First-principles data

formula; symmetry; system; method; remark; result; measured
Cu21 O1 Te16; #6; -; r²SCAN; -; "energy width of the hyperbolic regime 0.00 eV; chroma C* 8; CIELAB lightness 57; redness (a*) 1; yellowness (b*) -8; minimum principal-axis plasma energy ħω_p,min 1.31 eV"; -
La1 S1 Se1; #100; -; G0W0@r2SCAN (with r2SCAN's spin-orbit coupling added); -; "computed direct QP gap (G₀W₀+SOC) 1.44 eV; computed G₀W₀+SOC gap difference E_g(direct) − E_g(fundamental) 0.98 eV"; -
Ga2Te5; P4/mcc; (312) surface; r2SCAN+rVV10; perhaps lowered by a distortion; E_surf 0.26 J/m^2; -
N2 Ti3; #164; -; r²SCAN; -; heat of formation -1.59 eV/atom; -
4H-silicon carbide; -; temperature: 300, grain: 20; r²SCAN; -; κ_ph ∥ c (300 K, BTE, r2SCAN) 341.56 W m⁻¹ K⁻¹; thermal conductivity = 324 W/(m K) (4H, single crystal, along c, 300 K, semi-insulating)
Ca2 F1 O6 Ta2; #227; -; r²SCAN; -; "maximum local magnetic moment 0.17 Bohr magnetons; J_s 0.08 T; abs((N_↑ − N_↓)/(N_↑ + N_↓)) at E_F 83 %; energetic preference for ferromagnetism over the lowest-lying alternative ordering 19 meV per magnetic atom"; -
Sn3 Sr1; #166; -; r²SCAN; -; magnetic moment 0.00 μB/atom; -
Nb2 Ni1 Se6; #164; -; vdW-DF-cx; -; magnetic moment 0.00 μB/atom; -
Os1 Re8 Ru1; #5; -; r²SCAN; -; "D_calc 20.39 g/cm^3; energy relative to the most stable decomposition products -3 meV atom⁻¹; cohesive energy of the solid 7.53 eV/atom; N(E_F) 0.62 per eV per atom"; -
Rb3Sc(BO3)2; Fd-3m; -; r²SCAN; -; heat of formation -2.58 eV/atom; -
FeV3O8; Amm2; -; r2SCAN+U; -; frequency of the lowest Γ-point optical mode 145 cm-1; -
Pd6Te5Se; P-62m; -; r²SCAN; -; volume 21.2 Å^3/atom; -
Al1 Li2 Mg12 O16 Sc1; #123; -; DD-r2SCANH; -; computed electronic band gap 8.91 eV; -
Ge1 Se2 Sn1; #160; -; HSE06+D3; -; heat of formation -0.33 eV/atom; -
N1 O3 Ta1 Ti1; #19; -; r2SCANh; -; static relative permittivity 30.3; -
O'3-sodium nickel oxide; -; -; r2SCAN+U; -; bulk modulus 126 GPa; bulk modulus = 119.6 GPa (monoclinic Jahn-Teller distorted layered, 290 K, high-pressure neutron powder diffraction)
brannerite cadmium metavanadate; -; gap: HSE06, wavelength: 193, period: 100, width: 30, height: 150; r2SCAN with the gap of HSE06, with independent particles; -; "film refractive index at 193 nm 2.19; film extinction coefficient at 193 nm 1.10"; -
Ba3Bi4O12; P4/mmm; -; PBE0; -; magnetic moment 0.00 μB/atom; -
As1 Li2 Pd4; #123; -; r²SCAN; -; volume 14.4 Å^3/atom; -
C3 Mo2 U2; #12; -; r²SCAN; -; bulk modulus 147 GPa; -
In3 Sb1 Se2; #139; -; the bands' velocities (r2SCAN, with PBEsol's spin-orbit correction); -; Drude plasma frequency from r2SCAN, SOC-corrected where applicable 5.33 eV; -
Ag1 In5 S8; #216; temperature: 600, bands: hse06, carriers: holes, doping: 19; strained cells' levels (r2SCAN, without spin-orbit coupling); -; hole deformation potential 1.5 eV; -
As4 B2 Ge1 O13 Si1; #1; -; HSE06; -; "computed lowest direct bandgap 5.90 eV; computed band gap including spin-orbit coupling 5.82 eV; D_calc 2.73 g/cm^3; energy relative to the most stable decomposition products 53 meV atom⁻¹"; -
C3 Lu4; #220; temperature: 300, carriers: electrons, doping: 19; AMSET in r2SCAN with spin-orbit coupling; -; "AMSET-calculated electron mobility μ_e at room temperature 128 cm2/V·s; S (AMSET, n_e = 10¹⁹ cm⁻³, T = 300 K) -221 uV/K; AMSET-calculated power factor (PF) at room temperature, maximised over electron concentration 22.5 μW/(cm K²)"; -